First-principles data

Task: estimate the HSE06+D3 result for CH5NS2 in No. 7 (under 4 GPa).
Answer: average volume per atom 10.8 A^3/atom

Task: estimate the rVV10 result for C14H18Ag2Cl4N2 in No. 12 (+1.5% (001) biaxial strain).
Answer: average volume per atom 11.3 A^3/atom

Q: What does rev-vdW-DF2 give for Bi2Sb2Se3Te3 in R-3m (R-3m order with 20% unlike pairs)?
A: The ΔEf is -0.25 eV atom⁻¹.

Q: What does r2SCAN give for VPt2Al4 in No. 166 (remark: not the ground state)?
A: The average volume per atom is 15.5 A^3/atom.

Q: What does r2SCAN give for Cs2MgClI3 in No. 71?
A: The electron effective mass is 0.44 m_0.

Task: estimate the GFN1-xTB (tight binding) result for Si2CGe in Pmc21 (-0.5% biaxial strain in the (100) plane).
Answer: average volume per atom 16.1 A^3/atom

Q: What does PBEsol give for Ag9InSn2 in No. 187 (+1.5% (0001) biaxial strain)?
A: The electronic density of states near the Fermi level (within about 0.4 eV) is 0.302 states/eV per atom and the mean in-plane stress σ∥ (positive = tensile) is 2.041 GPa.

Q: What does MS1 give for MnReIr8 in P4/m (spins up-up-down) (remark: doubtful)?
A: The energy relative to the solution from a ferromagnetic initial guess is 11.98 meV per Mn atom.

Q: What does PBEsol give for Ta7Ni6 in R-3m?
A: The average volume per atom is 14.1 A^3/atom.

Q: What does PET-OMAD-S (machine-learned potential) give for InB3N4 in No. 38 (-0.75% (010) biaxial strain)?
A: The average volume per atom is 9.6 A^3/atom.

Task: estimate the LDA result for C3F6 in P-1 (at 2 GPa).
Answer: average volume per atom 10.3 A^3/atom

Q: What does HSE06 give for Mg3Cu4Sn in No. 139 (same cell size and shape as Mg3Cu4Al)?
A: The compression modulus is 99 GPa.

As measured, ZrPdSi (Pnma) has a = 6.59, b = 3.89, c = 7.57 Å (quoted from experiment, on the paper's own axes).
Q: What does r2SCAN give for ZrPdSi in Pnma?
A: The a-axis lattice constant is 6.635 Å, the b is 3.900 Å, the lattice parameter c is 7.612 Å, the density is 7.612 g/cm^3, the ⟨dNN⟩ is 2.577 Å and the distance from silicon to the closest atom in its first coordination shell is 2.485 Å.

Task: estimate the HSE06 result for Co3AgCu4 in No. 25.
Answer: magnetization M 0.75 μB per atom

Q: What does r2SCAN give for Mo3PbO8 in No. 71?
A: The electronic density of states near the Fermi level (within about 0.4 eV) is 0.273 states/eV per atom, the spin polarization near the Fermi level is 80.03 % and the largest on-site spin moment is 1.505 μB.

Q: What does mBEEF give for BaNiO2 in P3121 (spins up-up-down)?
A: The magnetization M is 0.17 μB per atom.

Task: estimate the AM05 result for Tl3WO3F3 in No. 146 (under 4 GPa).
Answer: hole conductivity effective mass (directional harmonic mean) 1.978 m_0

Q: What does rVV10 give for C6H17SbN2O5 in No. 2 (same cell size and shape as C6H17AsN2O5)?
A: The electron effective mass is 1.28 m_0.

Task: estimate the r2SCAN+D3(BJ)-ATM result for Al7PAs4Sb2 in No. 160.
Answer: calculated electronic band gap 0.64 eV

Task: estimate the r2SCAN result for TiNbO4 in No. 119.
Answer: average volume per atom 12.4 A^3/atom

Q: What does r2SCAN+D3(BJ) give for C10H6N2Se2 in P-1?
A: The compression modulus is 12 GPa.

Task: estimate the PBEsol result for NiHf in Pm-3m (on the lattice of NiTi).
Answer: electronic density of states near the Fermi level (within about 0.2 eV) 0.800 states/eV per atom, avg. Fermi velocity vF 5.584 10⁵ m/s and largest on-site spin moment 0.000 μB

Q: What does HSE06 give for V2CSb in P63/mmc (+4.5% biaxial strain in the (0001) plane, other dimensions held)?
A: The calculated electronic band gap is 0.00 eV.

Q: What does PBEsol give for Mn3Fe3Co2Pd2 in No. 99?
A: The ΔEf is 0.06 eV atom⁻¹.

Task: estimate the PBEsol result for Ba2Ni3PtP8 in No. 115.
Answer: ΔEf -0.75 eV atom⁻¹

Task: estimate the r2SCAN result for Ba2AlNbO6 in No. 225 (remark: doubtful).
Answer: hole conductivity effective mass (directional harmonic mean) 1.231 m_0

Q: What does PBEsol give for Ba4SbTe2I in I4/mmm (remark: doubtful)?
A: The electron effective mass is 0.30 m_0.

Q: What does HSE06 give for HfNbGaC in No. 187?
A: The electronic density of states near the Fermi level (within about 0.2 eV) is 0.240 states/eV per atom, the GH is 113.2 GPa, the E_VRH is 278.9 GPa, the elastic modulus C11 is 321.3 GPa, the elastic modulus C12 is 99.01 GPa and the elastic modulus C13 is 110.5 GPa.

Experiment gives GeSe2 (P21/c) a band gap of 2.5 eV (crystalline).
Task: estimate the PBEsol result for GeSe2 in No. 122.
Answer: calculated lowest direct band-gap energy E_dir 1.609 eV

Task: estimate the PBEsol+D3 result for CdZnGeSe4 in No. 82 (-3% (001) biaxial strain).
Answer: electron effective mass 0.12 m_0

Q: What does r2SCAN give for Cr4Mo3 in No. 12?
A: The mean Cr-site bond distance (CN = 14) is 2.754 Å.

Q: What does BEEF-vdW give for ordered SnZnTe0.75Se1.25 in No. 35 (Cmm2 atomic arrangement with 25% mixed pairs) (remark: doubtful: it includes the strain energy of another functional's geometry)?
A: The relative energy taking the Cmm2 atomic ordering with 58% unlike-species pairs as zero is 7.852 meV/atom.